Calculated properties

- 24R-silicon carbide (R3m, #160): r2SCAN+rVV10 atomic volume 10.3 Å^3/atom [experiment: volume 10.37 Å³/atom (24-layer polytype, diffraction)]
- B2 CdTm, (111) face: r2SCAN meta-GGA E_vac − E_F 3.39 eV
- CaGaZn2 (Amm2, #38), (001) face: r2SCAN meta-GGA (remark: on the second side of (001), next to Ca and Zn) ΔE‡_diss(N2*, r²SCAN) 1.20 eV, r²SCAN barrier height E_b for dissociative chemisorption of gaseous N2 0.91 eV, dissociative chemisorption energy of N2 with fragments on neighbouring sites at the r²SCAN level 0.39 eV, E_TS for N2 dissociation in r2SCAN 0.91 eV
- ordered Ta0.5Nb0.5C (R-3m, #166), neutral C-site vacancy, C-rich growth conditions: r2SCAN meta-GGA E_f 0.35 eV
- orthorhombic beryllium silicon nitride, (010) face: HSE06, as a correction to r2SCAN+rVV10 ionisation potential at the HSE06 level 7.57 eV, EA (HSE06, most stable surface) 1.07 eV
- InSbSi2Te6 (P312, #149), (10-13) face: r2SCAN+rVV10 γ_surf 0.25 J m⁻²
- GdHg3 (P6_3/mmc, #194): r2SCAN meta-GGA highest magnetic moment on any atom 7.20 Bohr magnetons, μ_0M_s 0.00 T, abs(P(E_F)) 0.00 %, energy of the lowest non-ferromagnetic order relative to the ferromagnetic state -13 meV per magnetic atom
- B3O6Sb (C2, #5): G0W0 with the Bethe-Salpeter equation (from r2SCAN) (remark: estimated for the indirect exciton, with the direct one at 6.02 eV) computed G0W0+BSE optical gap 5.45 eV
- HgIn4Te3 (P-43m, #215): r2SCAN+rVV10 density ρ 5.78 g/cm^3, decomposition energy (negative if stable) 127 meV atom⁻¹, E_coh per atom 2.56 eV atom⁻¹, DOS at E_F 0.01 per eV per atom
- beta-gallium oxide (C2/m, #12): r2SCAN meta-GGA depth of the hole polaron level 1.84 eV, E_ST(h⁺) 0.677 eV
- Fe2Ge2Th (I4/mmm, #139), (103) face, spin-restricted: r2SCAN meta-GGA γ_surf 1.52 J m⁻²
- CaF4S2Sb2 (I4/mmm, #139), (110) face: r2SCAN meta-GGA (remark: perhaps lowered by a distortion) γ_surf 0.32 J m⁻²
- C3N6Sm2 (R-3c, #167): HSE06 hybrid DFT (remark: 4f levels left out) computed direct band gap 5.09 eV, computed E_g (with SOC) 4.96 eV
- Ir6MnRe (P-6m2, #187): r2SCAN meta-GGA E_form -0.23 eV atom⁻¹
- ordered CdTe0.75Se0.25 (Pmm2, #25): r2SCANh atomic volume 33.4 Å^3/atom
- ordered Ba0.2Sr0.8O (C2/m, #12): HSE06 hybrid DFT computed direct band gap 4.45 eV, computed E_g (with SOC) 4.36 eV, density ρ 5.26 g/cm^3, decomposition energy (negative if stable) 16 meV atom⁻¹
- Hf2Pt3 (I4/mmm, #139), (112) face: r2SCAN+rVV10 E_vac − E_F 4.21 eV
- Cu5Au6 (Immm), (100) surface: DFT-LDA γ_surf 1.55 J m⁻²
- Tc4Ti3U (Pmmm, #47), (112) face: the study of a molecule's splitting in DFT (r2SCAN, on a path from the gas that only a learned potential relaxed) (remark: on (112)) r²SCAN barrier height E_b for dissociative chemisorption of gaseous H2 0 eV
- Ni5Se8 (F-43m): r2SCAN+rVV10 K_0 76 GPa
- Hg2Mo2O7 (P-1, #2): r2SCAN meta-GGA electronic part of the relative permittivity at the r²SCAN level 5.40
- delafossite silver indium oxide (R-3m, #166), (01-12) face: r2SCAN meta-GGA valence band maximum below the vacuum level 5.49 eV
- B2Ir3Sc (P6/mmm, #191): r2SCAN meta-GGA modulus of elasticity in shear 151 GPa, Young's modulus E 383 GPa
- B4C4Nb7 (Immm, #71): r2SCAN meta-GGA modulus of elasticity in shear 201 GPa, Young's modulus E 490 GPa
- Ta3Al2N (P4132): DFT (PBEsol) modulus of elasticity in shear 129 GPa, Young's modulus E 325 GPa
- Cd31MnSe32 (P-1, #2): r2SCAN meta-GGA E_form -0.67 eV atom⁻¹
- CSiV2 (P6_3/mmc, #194), (10-12) face: r2SCAN meta-GGA E_vac − E_F 3.79 eV
- MnO48Sc7W12 (P1, #1): r2SCAN meta-GGA (remark: the magnetic order is undecided) net magnetic moment μ 0.06 μB/atom
- LuScSiO5 (C2/c): r2SCAN meta-GGA atomic volume 12.5 Å^3/atom
- BiIn2Te (R-3m, #166): r2SCAN+rVV10 elongation of the Wulff shape 1, equilibrium morphology flatness 1.015, weighted surface energy of the Wulff shape 0.41 J m⁻², formation energy of a 5 nm nanoparticle -0.086 eV atom⁻¹
- Hg8Mg7O16Sn (C2/m, #12): r2SCANh net magnetic moment μ 0.00 μB/atom
- CaN2Zn2 (P-3m1, #164): HSE06 hybrid DFT E_form -0.40 eV atom⁻¹